Computed values

Formula; Symmetry; Theory; Remark; Result; expt.
defect stannite ZnIn₂Se₄; I-42m; HSE06; -; computed band gap 1.80 eV; ZnIn2Se4 (I-42m): band gap = 1.82 eV (film, 293 K, optical absorption)
tetragonal Hf₂CuIn; P4/mmm; HISS; without LO-TO splitting; highest-frequency Γ mode without LO–TO splitting 154 1/cm; -
tetragonal Ni₄InAl₃; P4/mmm; LDA; -; ΔHf -0.57 eV/atom; -
monoclinic LuNbSe₄; C2/c; PBEsol; -; lowest ω_opt(Γ) (< 0 if imaginary) 41.76 1/cm; -
orthorhombic NbVAl; Imma; PET-OMat-S (machine-learned potential); -; average volume per atom 15.8 Å³ per atom; -
tetragonal SrRh₂B₂N; I4/mmm; SevenNet-l3i5 (machine-learned potential); -; ΔHf -0.74 eV/atom; -
MgScRh; I4mm; PBEsol; doubtful; "phonon-limited in-plane resistivity ρab at room temperature 28.51 μΩ-cm; ρph(300 K) along c 19.70 μΩ-cm; λ 0.097; electronic mean free path ℓ at room temperature 19.13 nm"; -
orthorhombic SnPbSeTe; Pmn2₁; optB88-vdW; -; computed direct band gap 0.677 eV; -
monoclinic Au₃Ag₂; C2/m; r2SCAN-L; -; density of electronic states g(E) within roughly 0.2 eV on either side of the Fermi level 0.258 states/eV per atom; -
monoclinic BaCaSnF₈; Cm; PBEsol; -; average volume per atom 15.9 Å³ per atom; -
rhombohedral BSeF; R3m; rev-vdW-DF2; -; "isotropic shear modulus μ (Hill approximation) 24.90 GPa; polycrystalline Young's modulus (Hill) 60.17 GPa; C11 158.3 GPa; C12 23.33 GPa; C13 4.13 GPa"; -
tetragonal Cu₂MnSiSe₄; I-42m; LDA; -; "C44 33.86 GPa; max. atomic spin moment ms 4.521 Bohr magnetons; Poisson's ratio νH in the Hill approximation 0.351; longitudinal wave speed cL in a polycrystal 4.599 km/s; vt (polycrystal) 2.204 km/s; Debye temperature derived from elastic moduli 269.0 K"; -
K3Cu3As2; R-3m; PET-OMAD-S (machine-learned potential); -; "C44 17.75 GPa; Poisson's ratio νH in the Hill approximation 0.282; longitudinal wave speed cL in a polycrystal 3.338 km/s; vt (polycrystal) 1.839 km/s; Debye temperature derived from elastic moduli 212.6 K"; -
tetragonal SrGa₂B₂N; I4/mmm; PBEsol; without LO-TO splitting; highest-frequency Γ mode without LO–TO splitting 1316 1/cm; -
monoclinic Na₂LaYSe₄; P2/m; LDA (VWN); doubtful; me* 0.55 mₑ; -
orthorhombic Fe₅Pt; Cmmm; HSE06; -; "density of electronic states g(E) within roughly 0.2 eV on either side of the Fermi level 0.330 states/eV per atom; spin polarisation in the vicinity of the Fermi level -36.23 %; max. atomic spin moment ms 3.247 Bohr magnetons"; -